DFT results

Q: What does SOGGA11 give for Na2SrSiO4 (I-42m) (remark: doubtful: it relaxed to a cell whose proportions differ from the given one's by over 8%; without LO-TO splitting)?
A: The highest phonon wavenumber at q = 0 (without LO–TO splitting) is 860 cm^-1.

Q: What does DFT-HSE06 give for Co3PtN (Pm-3m) (+2% biaxial (001) strain at constant perpendicular cell length) (remark: without LO-TO splitting)?
A: The highest phonon wavenumber at q = 0 (without LO–TO splitting) is 679 cm^-1.

Q: What does PET-OMAD-S (machine-learned potential) give for Ta3NbRh4In2 (Amm2) (+1.6% biaxial strain in the (010) plane) (remark: without LO-TO splitting)?
A: The highest phonon wavenumber at q = 0 (without LO–TO splitting) is 225 cm^-1.

Task: estimate the DFT-r2SCAN result for YVO4 (I41/amd) (remark: without LO-TO splitting).
Answer: highest phonon wavenumber at q = 0 (without LO–TO splitting) 916 cm^-1
When it is measured, the highest zone-centre phonon is 891.1 cm⁻¹ (Raman).

Task: estimate the DFT-PBEsol result for AgAsSe (Pnma) (remark: without LO-TO splitting).
Answer: highest phonon wavenumber at q = 0 (without LO–TO splitting) 257 cm^-1

Q: What does Stillinger-Weber (force field) give for Cd2HgSTe2 (Imm2) (remark: without LO-TO splitting)?
A: The highest phonon wavenumber at q = 0 (without LO–TO splitting) is 343 cm^-1.

Q: What does SevenNet-l3i5 (machine-learned potential) give for FePtP (P4/nmm) (remark: without LO-TO splitting)?
A: The highest phonon wavenumber at q = 0 (without LO–TO splitting) is 411 cm^-1.

Q: What does DFT-PBEsol give for Zr2PdAl3 (R-3m) (+3% axial strain in the [1-100] direction) (remark: without LO-TO splitting)?
A: The highest phonon wavenumber at q = 0 (without LO–TO splitting) is 436 cm^-1.

Task: estimate the SevenNet-0 (machine-learned potential) result for IrRh2Zn (I4/mmm) (remark: doubtful: it relaxed to a cell whose proportions differ from the given one's by over 8%; without LO-TO splitting).
Answer: highest phonon wavenumber at q = 0 (without LO–TO splitting) 198 cm^-1

Task: estimate the DFT-PBEsol result for Mg2Cd3Se2Te3 (Imm2) (under 2 GPa pressure) (remark: without LO-TO splitting).
Answer: highest phonon wavenumber at q = 0 (without LO–TO splitting) 301 cm^-1

Q: What does MACE-MPA-0 (machine-learned potential) give for BeCd2Zn5Se8 (R3m) (remark: without LO-TO splitting)?
A: The highest phonon wavenumber at q = 0 (without LO–TO splitting) is 514 cm^-1.

Q: What does DFT-PBEsol give for SnGe2SiO8 (Immm) (remark: without LO-TO splitting)?
A: The highest phonon wavenumber at q = 0 (without LO–TO splitting) is 850 cm^-1.

Task: estimate the DFT-r2SCAN result for In2BiSbS6 (Pmn21) (remark: without LO-TO splitting).
Answer: highest phonon wavenumber at q = 0 (without LO–TO splitting) 323 cm^-1

Q: What does DFT-PBEsol give for CdGeIn4O8 (R3m) (remark: without LO-TO splitting)?
A: The highest phonon wavenumber at q = 0 (without LO–TO splitting) is 616 cm^-1.

Q: What does HSE12 give for Sr2PdPt (R3m) (remark: without LO-TO splitting)?
A: The highest phonon wavenumber at q = 0 (without LO–TO splitting) is 175 cm^-1.

Q: What does DFT-PBEsol give for BaNiO3 (P63mc) (remark: without LO-TO splitting)?
A: The highest phonon wavenumber at q = 0 (without LO–TO splitting) is 641 cm^-1.

Q: What does PET-OMat-S+D3(BJ) (machine-learned potential) give for ZrTiS6 (Pm) (remark: without LO-TO splitting)?
A: The highest phonon wavenumber at q = 0 (without LO–TO splitting) is 550 cm^-1.

Task: estimate the DFT-PBEsol result for Mg2SiO4 (magnesium orthosilicate) (I-42d) (remark: without LO-TO splitting).
Answer: highest phonon wavenumber at q = 0 (without LO–TO splitting) 930 cm^-1
In the lab, Mg2SiO4 (spinel, Fd-3m) shows a highest zone-centre phonon of 837 cm⁻¹ (powder, micro-Raman).

Q: What does PET-MAD-S 1.6 (machine-learned potential) give for AgHg2Ga (R3m) (remark: without LO-TO splitting)?
A: The highest phonon wavenumber at q = 0 (without LO–TO splitting) is 142 cm^-1.

Q: What does SevenNet-l3i5 (machine-learned potential) give for BaCdAg2Zn (F222) (remark: without LO-TO splitting)?
A: The highest phonon wavenumber at q = 0 (without LO–TO splitting) is 126 cm^-1.

Q: What does DFT-HSE06 give for HfFeGa5 (P4/mmm) (-3.6% axial strain in the [100] direction) (remark: without LO-TO splitting)?
A: The highest phonon wavenumber at q = 0 (without LO–TO splitting) is 335 cm^-1.

Q: What does DFT-r2SCAN give for TaN (P-62m) (at 8 GPa) (remark: without LO-TO splitting)?
A: The highest phonon wavenumber at q = 0 (without LO–TO splitting) is 726 cm^-1.

Q: What does DFT-PBEsol give for ZrO2 (zirconium dioxide) (Pbca) (keeping the SnO2 lattice) (remark: without LO-TO splitting)?
A: The highest phonon wavenumber at q = 0 (without LO–TO splitting) is 818 cm^-1.
In experiments on unstrained ZrO2 (monoclinic, P21/c), the highest zone-centre phonon is 757 cm⁻¹ (highest Raman-active mode, Raman spectroscopy).

Task: estimate the DFT-r2SCAN result for LaSi2NbO8 (I-4m2) (remark: without LO-TO splitting).
Answer: highest phonon wavenumber at q = 0 (without LO–TO splitting) 1050 cm^-1